First-principles data

Crystal	Symmetry	System	measured	Functional	Remark	Result
cubic inverse perovskite Ca₃GeO	-	Ta-on-Ca substitution, substitution level 1/24	Ca3GeO (Imma): optical gap 0.8 eV (from a Tauc plot for a direct gap, at room temperature, by diffuse reflectance, on a pressed powder)	HSE06 hybrid DFT	-	calculated widest gap near the Fermi level 0.303 eV; calculated gap between filled and empty levels 0.303 eV; net spin moment of the cell 3 μB; largest spin moment on one atom 1.440 μB
cubic cesium cadmium trichloride	-	Pb-on-Cd substitution, substitution level 1/8	undoped CsCdCl3 (P63/mmc): optical gap 4.75 eV (optical absorption)	HSE06 hybrid DFT	-	calculated widest gap near the Fermi level 3.657 eV; calculated gap between filled and empty levels 3.657 eV
chalcopyrite CuBS₂	-	C-on-B substitution, substitution level 1/10	CuBS2 (I-42d): optical gap 3.61 eV (at an unstated temperature, by diffuse reflectance, on a powder)	HLE17	-	calculated widest gap near the Fermi level 1.089 eV; calculated gap between filled and empty levels 0.539 eV
Bi₂Ge₃O₉	#176	-	-	HSE06 hybrid DFT	-	calculated widest gap near the Fermi level 4.528 eV; calculated gap between filled and empty levels 4.528 eV
YCu₃Se₃	#148	Mg-on-Cu substitution, substitution level 1/12	undoped YCu3Se3 (trigonal, P-3): band gap 0.88 eV (thermal gap from conductivity)	HSE06 hybrid DFT	doubtful	calculated widest gap near the Fermi level 1.886 eV; net spin moment of the cell 0.250 μB; largest spin moment on one atom 0.056 μB
Ga₂S₂Te	#109	-	-	r2SCAN0	-	calculated widest gap near the Fermi level 4.032 eV; calculated gap between filled and empty levels 4.032 eV
Ga7P4AsSb2	Cm	neutral Li interstitial, 28-atom cell	-	HSE06 hybrid DFT	-	calculated widest gap near the Fermi level 1.109 eV; calculated gap between filled and empty levels 0.000 eV
perovskite zinc metagermanate	#62	P-on-Zn substitution, substitution level 1/8	-	HSE06 hybrid DFT	-	calculated widest gap near the Fermi level 1.705 eV; calculated gap between filled and empty levels 0.000 eV